- Ge2N2O in No. 36, +1.6% biaxial strain in the (001) plane: r2SCAN lattice constant a 9.479 Å, lattice constant b 5.867 Å, lattice constant c 5.106 Å, density 4.428 g/cm³, mean distance to the nearest neighbour 1.788 Å, shortest distance from Ge to its first shell of neighbours 1.764 Å; vs expt.: Ge2N2O (Cmc21): a = 9.312, b = 5.755, c = 5.105 Å (diffraction, on the paper's own axes)